Simulation summary

* Mn2AlGe (I4/mmm): LDA energy lowering from the most stable collinear to a non-collinear spin structure 30.0 meV per magnetic atom, energy gain of noncollinear order at fixed geometry 30.6 meV per magnetic atom, energy gain of noncoplanar order over the lowest coplanar or collinear state 0.0 meV per magnetic atom, E(trial's own order) − E(lowest order found, collinear or not) 38.7 meV per magnetic atom, angle between moments on the nearest non-collinearly aligned neighbours 72 degrees, net moment per magnetic atom from an unconstrained noncollinear calculation 0.00 Bohr magnetons
* YbPaO3 (Pnma): r2SCAN heat of formation -3.48 eV/atom
* cubic Pt3BiO4 (Pm-3n): PBEsol bulk modulus 207 GPa
* triclinic SbBr4Cl5 (P-1): optB86b-vdW heat of formation -0.44 eV/atom
* tetragonal CoGd (I41/amd): r2SCAN heat of formation -0.07 eV/atom
* tetragonal ReAlO4 (I41md): r2SCAN energy gain of the most stable altermagnetic configuration over the lowest non-altermagnetic one -86.3 meV per magnetic atom
* cubic Hf3Sb (Pm-3n): r2SCAN net spin moment 0.00 Bohr magnetons per atom
* monoclinic RhSc2O5 (C2/c): HSE06 maximum on-site magnetic moment 0.57 Bohr magnetons, saturation magnetization 0.00 T, energy advantage of parallel spin alignment over the best alternative arrangement -3 meV per magnetic atom
* Mn2Ga6P (P-421m): r2SCAN (remark: the magnetic order is undecided) net spin moment 0.00 Bohr magnetons per atom
* monoclinic TiScMgS4 (Pm): r2SCAN calculated minimum direct band gap 0.40 eV
* Li2Fe3N3 (Cm): r2SCAN heat of formation -0.19 eV/atom
* NiAs-type CrSe: r2SCAN cell volume per atom 19.2 Å³/atom [experimental value: volume = 17.69 Å³/atom (diffraction)]
* orthorhombic ZnTi3N (Cmcm), (130) surface: r2SCAN electron work function 3.95 eV
* Pt4CuSb3 (P1): r²SCAN+rVV10 net spin moment 0.00 Bohr magnetons per atom
* Cs3Cu5Mg3F24 (Cm): r²SCAN+U (remark: the magnetic order is undecided) net spin moment 0.06 Bohr magnetons per atom
* tetragonal AlGaNi6 (P4/mmm): r2SCAN bulk modulus 203 GPa
* Ti4CrMnInAl (Pmm2): r2SCAN net spin moment 0.10 Bohr magnetons per atom
* hexagonal Fe3As (P63/mmc): PBEsol maximum on-site magnetic moment 2.00 Bohr magnetons, saturation magnetization 1.51 T, modulus of the electron spin polarization P(EF) 25 %, energy advantage of parallel spin alignment over the best alternative arrangement 15 meV per magnetic atom
* CdZn2TeSe2 (Cc), (31-1) surface: r²SCAN+rVV10 surface energy σ 0.44 J/m^2
* orthorhombic CrNaP2S6 (Fdd2), (100) surface: r2SCAN surface energy σ 0.41 J/m^2
* GdBi3O6 (P-1): r²SCAN+rVV10 heat of formation -1.95 eV/atom
* triclinic NbLi4O5 (P-1): r2SCAN cell volume per atom 9.3 Å³/atom
* monoclinic CuFeYGe2 (P21/m): PBEsol heat of formation -0.54 eV/atom
* orthorhombic SnFeNiMgSe4 (Pmm2): r²SCAN+rVV10 heat of formation -0.61 eV/atom
* rhombohedral SnHfSe3 (R-3): HSE06 calculated bandgap 1.00 eV
* monoclinic InGe2 (C2/m): r2SCAN mass per unit volume 5.66 g/cm^3, cohesive energy of the solid 3.36 eV/atom, density of states at the Fermi level 0.23 per eV per atom
* ZnSnN2 (P3m1): r²SCAN+rVV10 heat of formation -0.04 eV/atom
* tetragonal AuCu5Li6As2OCl2 (P4/mmm), spin polarization neglected: r2SCAN mass per unit volume 5.45 g/cm^3, cohesive energy of the solid 3.53 eV/atom, density of states at the Fermi level 0.197 per eV per atom
* perovskite MnTbO3: r2SCAN mass per unit volume 7.67 g/cm^3, formation energy with respect to competing phases -39 meV atom⁻¹
* AlSiO2N (Cc), (111) surface: r2SCAN (remark: may be polar) surface energy σ 1.26 J/m^2
* cubic AlFe3 (Pm-3n): r2SCAN maximum on-site magnetic moment 2.64 Bohr magnetons, saturation magnetization 1.73 T, modulus of the electron spin polarization P(EF) 29 %, energy advantage of parallel spin alignment over the best alternative arrangement 162 meV per magnetic atom [experimental value: AlFe3 (Fm-3m): saturation magnetisation = 1.1 T (293 K); AlFe3 (bcc, CsCl superlattice): ordered moment = 1.46 μB (for Fe, Fe I site)]
* rhombohedral VMgO2 (R-3m): r2SCAN maximum on-site magnetic moment 2.09 Bohr magnetons, saturation magnetization 0.00 T, energy advantage of parallel spin alignment over the best alternative arrangement -343 meV per magnetic atom